First-principles data

RbInBr4 (P21/c) by GGA-PBEsol → V/N 34.2 A^3/atom
RbZnMnF$_6$ (Imma) by PBE+U → ΔH$_f$ -2.83 eV per atom
RbZn4As3 (P4/mmm), +1.5% biaxial strain in the (001) plane, other dimensions held by PBE0 → computed bandgap 1.04 eV [experimental value: unstrained RbZn4As3 (P4/mmm): band gap 0.58 eV (polycrystal, Arrhenius fit of intrinsic resistivity above 595 K)]
Mg$_3$O$_2$S (P$\bar{3}$m1) by GGA-PBE → unit cell dimension a 3.242 Å, lattice parameter c 8.010 Å, mass per unit volume 3.120 g cm⁻³, ⟨d$_{NN}$⟩ 2.263 Å
ordered AlP$_{0.8}$As$_{0.2}$ (I$\bar{4}$) by GFN1-xTB (tight binding) → B$_0$ 70 GPa
NbWO$_4$ (Cmmm), +1.5% uniaxial strain parallel to [001] by PET-OMAD-S (machine-learned potential) → V/N 11.4 A^3/atom
Mn6ZnGeC2 (P4/mmm), +0.5% uniaxial strain along [001] by AM05 → D(E) averaged from about 0.2 eV below to about 0.2 eV above E$_F$ 0.769 states/eV per atom, spin polarization near E$_F$ -31.49 %, largest single-site spin moment (m$_{max}$) 1.804 μ_B
BiAs (F$\bar{4}$3m) by revPBE → V/N 38.5 A^3/atom
ordered In$_{0.5}$Ga$_{0.25}$Al$_{0.25}$P (Pmm2) by PET-OMAD-S (machine-learned potential) → minimum optical phonon frequency ω$_{min}$ at the Γ point (imaginary modes negative) 60.86 cm^-1
ordered Na$_{0.5}$Li$_{0.5}$NbO$_3$ (R3), under 8 GPa by GGA-PBEsol → static ε$_r$ 39.3
AuInCl$_4$ (C2/m), under 1 GPa by PBE+D3(BJ) → computed bandgap 0.90 eV
BiInSb$_4$Te$_9$, 2D sheet, in-plane ε$_{xx}$ = ε$_{yy}$ = -1.6% by GGA-PBEsol → strain energy 3.900 meV/atom, average in-plane stress (tensile positive) -1.273 N/m
CdPSe$_3$, 2D sheet by r²SCAN (remark: doubtful) → minimum optical phonon frequency ω$_{min}$ at the Γ point (imaginary modes negative) 22.59 cm^-1
La2AlInGeSi (Imm2) by GGA-PBEsol → unit cell dimension a 4.307 Å, lattice constant b 4.398 Å, lattice parameter c 15.04 Å, mass per unit volume 6.066 g cm⁻³, ⟨d$_{NN}$⟩ 2.723 Å, shortest Al–neighbor distance in the first coordination shell 2.435 Å
MoCo2Al (Fm-3m), -3% uniaxial strain along [001] by GGA-PBE → net spin moment 0.65 μ_B/atom
kesterite Cu$_2$ZnSiSe$_4$ by r²SCAN → B$_0$ 71 GPa
IrCo3 (Pmm2) by GGA-PBE → computed bandgap 0.00 eV
MoTe2, sheet by GGA-PBE → VBM depth below vacuum 4.88 eV
CoPt$_2$Ni (Cmmm) by GGA-PBEsol → net spin moment 0.85 μ_B/atom
TiVS$_4$, 2D sheet, with the lattice vectors of HfVS$_4$ by GGA-PBE → ⟨d$_{NN}$⟩ 2.417 Å, thickness between the outermost atoms 2.783 Å, average of the 6 shortest interatomic distances from the Ti site 2.448 Å
Mn$_2$PdCdSb$_2$ (Pm) by vdW-DF2 (remark: doubtful: the cells may differ in a second way, such as a distortion that only some of them made, so their differences needn't come from the stated change) → ΔH$_f$ 0.05 eV per atom
Ga$_2$AlN$_3$ (P3m1), under biaxial strain of +1.6% in the (10$\bar{1}$0) plane by HSE06@PBE → computed lowest direct band-gap energy E$_{dir}$ 3.386 eV [experimental value: Ga2AlN3 (alloy, P63mc): band gap 4.09 eV (film, photoluminescence peak)]
PNbS4 (I-4), +2% biaxial strain in the (001) plane, other dimensions held by GGA-PBEsol → ⟨d$_{NN}$⟩ 2.170 Å, shortest P–neighbor distance in the first coordination shell 2.141 Å, maximum first-shell P–neighbour separation r$_{max}$ 2.141 Å
6H-GeC (P63mc), started as P63mc (form 1) by GFN1-xTB (tight binding) → V/N 12.4 A^3/atom
ordered K$_{1.5}$Na$_{0.5}$WO$_3$ (P$\bar{3}$) by r²SCAN → harmonic mean of the directional hole effective masses 3.139 m₀
zincblende BP (F$\bar{4}$3m) by r2SCAN+D3(BJ) → V/N 11.5 A^3/atom [experimental value: volume 11.68 Å³/atom (diffraction)]
GeBiInS$_4$, 2D sheet by LDA → electron band mass 0.18 m₀
P2O3 (Fd-3m) by r2SCAN+D3(BJ) → G$_H$ 5.61 GPa, isotropic Young's modulus in the Voigt–Reuss–Hill (VRH) scheme 14.00 GPa, C$_{11}$ 14.08 GPa, C$_{12}$ 6.83 GPa, C$_{44}$ 7.52 GPa
Pb3Si (P3m1) by GGA-PBE → ΔH$_f$ 0.42 eV per atom
MnPt4Ni3 (P4mm) by PET-OMat-S (machine-learned potential) → G$_H$ 75.56 GPa, isotropic Young's modulus in the Voigt–Reuss–Hill (VRH) scheme 198.3 GPa, C$_{11}$ 255.6 GPa, C$_{12}$ 156.1 GPa, C$_{13}$ 136.9 GPa, C$_{33}$ 222.2 GPa
antiperovskite Co$_3$SnC, under biaxial strain of +1.2% in the (001) plane by GGA-PBE → mass per unit volume 8.864 g cm⁻³, ⟨d$_{NN}$⟩ 2.084 Å, shortest Co–neighbor distance in the first coordination shell 1.905 Å, maximum first-shell Co–neighbour separation r$_{max}$ 1.944 Å, ε$_{zz}$ (z normal to the (001) plane) -0.858 %
HfTe$_2$ (P$\bar{3}$m1) by PBE+D3(BJ) → D(E) averaged from about 0.2 eV below to about 0.2 eV above E$_F$ 0.301 states/eV per atom, average electron speed at the Fermi level 5.116 10⁵ m/s